{"formula": "ordered In₀.₇₅Ga₀.₂₅N", "sg": "Pm-3m, #221", "xc": "DFT-PBEsol", "remark": "doubtful", "DOS within ~0.4 eV of EF [states/eV per atom]": 0.081}
{"formula": "Co2 W1", "sg": "Fd-3m, #227", "xc": "DFT-PBEsol", "DOS within ~0.4 eV of EF [states/eV per atom]": 1.562, "spin polarisation near the Fermi level [%]": -5.22, "largest on-site spin moment [μB]": 0.157}
{"formula": "MnFe2Pt4Ni5", "sg": "P4mm", "xc": "WC", "DOS within ~0.4 eV of EF [states/eV per atom]": 0.827, "spin polarisation near the Fermi level [%]": -34.95, "largest on-site spin moment [μB]": 3.398}
{"formula": "Ge1 Sc2 Se2 Te2", "sg": "R3m, #160", "case": "P-on-Se substitution (3-fold site), 1 in 8", "xc": "rVV10", "DOS within ~0.4 eV of EF [states/eV per atom]": 0.157}
{"formula": "ordered Zr₀.₅Ti₀.₅H", "sg": "Pm, #6", "xc": "DFT-r2SCAN", "DOS within ~0.4 eV of EF [states/eV per atom]": 0.533}
{"formula": "monoclinic NaNiO₂", "xc": "DFT-r2SCAN", "DOS within ~0.4 eV of EF [states/eV per atom]": 0.098, "spin polarisation near the Fermi level [%]": 98.89, "largest on-site spin moment [μB]": 0.834, "experimental value": "ordered moment 1 μB (monoclinic Jahn-Teller distorted layered structure, powder, for Ni, neutron diffraction)"}
{"formula": "C4 Nb1 Ta2 W1", "sg": "P3m1, #156", "case": "neutral vacancy on the Ta sublattice (site 1 of 2), 32-atom cell", "xc": "DFT-PBEsol", "DOS within ~0.4 eV of EF [states/eV per atom]": 0.255}
{"formula": "B27 TiSi", "case": "vanadium-on-Ti substitution, 6.25% V", "xc": "WC", "DOS within ~0.4 eV of EF [states/eV per atom]": 0.443}
{"formula": "Pt1 Ru1", "sg": "P4/mmm, #123", "case": "Pd-on-Pt substitution, under -1.6% of biaxial strain in the (001) plane, 25% Pd", "xc": "DFT (LDA)", "DOS within ~0.4 eV of EF [states/eV per atom]": 1.329}
{"formula": "B2 Mn1", "sg": "P6/mmm, #191", "case": "neutral vacancy on the Mn sublattice, 24-atom cell", "xc": "DFT-r2SCAN", "DOS within ~0.4 eV of EF [states/eV per atom]": 0.219, "spin polarisation near the Fermi level [%]": 19.31, "M_tot per cell [μB]": 3.854, "largest on-site spin moment [μB]": 2.928}
{"formula": "LaMo6S8", "sg": "R-3", "case": "neutral La interstitial, 30-atom cell", "xc": "DFT-PBE", "remark": "doubtful: the average over energy may be far from the value at the Fermi level itself, and can even change the other way", "DOS within ~0.4 eV of EF [states/eV per atom]": 0.159}
{"formula": "ordered Ge₀.₂₅Si₀.₇₅", "sg": "R-3m, #166", "xc": "PBEsol+D3(BJ)", "DOS within ~0.4 eV of EF [states/eV per atom]": 0.460}